Simulation summary

We ran DFT (r2SCAN) on manganese rhodium phosphide (MnRhP) in Pnma, #62 (remark: without LO-TO splitting) and found that its top zone-centre optical mode is 440 cm^-1.
We ran DFT (r2SCAN) on the (11-20) surface of Ca4PdAu2Ag in R-3m (5.0 Å film) and found that its mean density of states in a window of roughly ±0.2 eV centred on E$_F$ is 0.511 states/eV per atom.
When the (10$\bar{1}$0) surface plane of Mg-Bi compound Mg$_5$Bi in R32, #155 (9.6 Å film) is calculated with DFT (r2SCAN), the mean density of states in a window of roughly ±0.2 eV centred on E$_F$ is 0.462 states/eV per atom.
When Hf2Cu3Ga in Fmmm is calculated with DFT-LDA (remark: doubtful: it includes the strain energy of another functional's geometry), the formation energy from the elements is -0.2 eV atom⁻¹.
We ran DFT (r2SCAN) on the (10$\bar{1}$0) surface plane of scandium platinum copper germanide (Sc$_3$Pt$_3$CuGe$_2$) in P$\bar{6}$2m, #189 (11.4 Å film) and found that its surface energy γ is 1.8 J m⁻².
We ran MGGAC on the (11$\bar{2}$0) surface plane of cesium scandium sulfide (CsScS$_2$) in R3m, #160 (17.2 Å film) and found that its E$_{vac}$ − E$_{VBM}$ is 4.1 eV.
We ran DFT (r2SCAN) on the (001) surface of NbGa in I41/amd (9.8 Å film) (remark: doubtful) and found that its E$_{vac}$ − E$_F$ is 4.1 eV.
We ran r2SCAN+SOC on zirconium tin germanide (Zr$_5$SnGe$_2$) in Fmmm, #69 and found that its mean density of states in a window of roughly ±0.4 eV centred on E$_F$ is 0.903 states/eV per atom.
Measurements on NiPS (P213) find a volume of 14.16 Å³/atom (diffraction). When NiPS in P2$_1$/c, #14 is calculated with MACE-MPA-0 (machine-learned potential), the mean atomic volume is 15 A^3/atom.
We ran SCAN on Sn3Ge5 in P-43m and found that its mean density of states in a window of roughly ±0.4 eV centred on E$_F$ is 0.068 states/eV per atom.
We ran DFT (r2SCAN) on the neutral zinc vacancy in Ca-Rh-Zn compound Ca$_2$Rh$_3$Zn in R$\bar{3}$m, #166 (24-atom cell, from the pure elements) and found that its formation energy E$_f$ is 2.4 eV.
When the (10-10) surface of PtAgBi2 in P-3m1 (11.5 Å film) is calculated with r2SCAN+SOC, the E$_{vac}$ − E$_F$ is 4.1 eV.
We ran DFT-LDA on the (11$\bar{2}$0) surface plane of lanthanum nickel copper germanide (La$_2$NiCuGe$_2$) in P$\bar{6}$m2, #187 (6.2 Å film) and found that its mean density of states in a window of roughly ±0.2 eV centred on E$_F$ is 0.793 states/eV per atom.
We ran hybrid DFT (HSE06) on the (10$\bar{1}$1) surface plane of strontium magnesium arsenide (SrMg$_2$As$_2$) in P$\bar{3}$m1, #164 (16.9 Å film) and found that its computed E$_g$ (direct) is 2.178 eV.
When a neutral Cu vacancy (13-fold site) in TaCu3 in P4/mmm (32-atom cell, Cu-rich) is calculated with AM05 (remark: doubtful: it includes the strain energy of another functional's geometry), the formation energy E$_f$ is 1.6 eV.
We ran DFT (r2SCAN) on neutral potassium on the rubidium site (next to 4 Bi, 3 Na and 4 Rb) in ordered Rb$_{1.5}$K$_{0.5}$NaBi in P3m1, #156 (32-atom cell, from the pure elements) and found that its formation energy E$_f$ is 0.0 eV.
We ran DFT (r2SCAN) on a (11-20) film of Sc4PdZnGa2 (about 9 Å thick ({110} on the underlying cubic axes), with Sn for the outermost Ga) and found that its E$_{vac}$ − E$_F$ is 4.2 eV.
We ran PBEsol+DMFT on the (0001) surface of Rh3Pt in P63/mmc (4.4 Å film) and found that its largest long-lived d-shell local moment in the paramagnetic state is 0.248 μ_B, its largest unscreened (instantaneous) d-shell local moment is 1.346 μ_B and its mass enhancement factor is 1.290.
When the (001) surface plane of hafnium nitride (Hf$_3$N$_4$) in C2/m, #12 (16.2 Å film) is calculated with TM, the E$_{vac}$ − E$_{VBM}$ is 5.2 eV.
When a neutral Pt-on-Ti antisite in ZrTiPt2Si2 in P-4m2 (48-atom cell, from the pure elements) is calculated with vdW-DF-cx (remark: doubtful: it includes the strain energy of another functional's geometry), the formation energy E$_f$ is 4.1 eV.
When GaAl4P2Sb3 in Cm is calculated with OFR2, the harmonic average of the effective mass of holes over crystal directions is 0.226 m_e.
We ran PBEsol+D3 on the neutral phosphorus vacancy (site 3 of 5) in ordered In$_{0.4}$Al$_{0.6}$P in Cm, #8 (30-atom cell, from the pure elements) (remark: doubtful: it includes the strain energy of another functional's geometry) and found that its formation energy E$_f$ is 2.7 eV.
When the neutral arsenic vacancy (site 3 of 3) in Al$_7$P$_2$As$_3$Sb$_2$ in R3m, #160 (56-atom cell) is calculated with DFT (PBEsol) (remark: doubtful), the net spin magnetisation per cell is 0.333 μ_B and the maximum local spin moment is 0.029 μ_B.
We ran hybrid DFT (HSE06) on the (001) surface of TiSnS4 in P21/c (6.1 Å film) (remark: doubtful: the cells may differ in a second way, such as a distortion that only some of them made, so their differences needn't come from the stated change) and found that its CBM depth below vacuum is 4.1 eV.